Benchmark for C3H7N3O3S (P21/c)

Volume
- calculated, r²SCAN+rVV10: 9.41 Å³/atom
- measured: 10.02 Å³/atom (153 K, diffraction)
- measured: 10.44 Å³/atom (298 K, diffraction)